Calculated properties

Within rVV10, Cu4AgPt3 (Pmm2) (uniaxial strain ∥ [010]: -3%) is found to have a density of states within about 0.2 eV of the Fermi level of 0.493 states/eV per atom.

Au6Si (P4/mmm) was studied in BEEF-vdW (remark: without LO-TO splitting), where its top optical phonon equals 244 cm-1.

Within PBEsol+DMFT, Cu2Fe (P2_1/m) (in the unit cell of FeIr2) is found to have a largest lasting moment of a d shell in the paramagnet of 2.596 μB and a largest instantaneous moment of a d shell of 2.763 μB.

magnesium chloride (Fm-3m) was studied in rVV10, where its volume equals 21.4 Å³/atom. When MgCl2 (P-3m1) is measured, the volume is 22.68 Å³/atom (diffraction).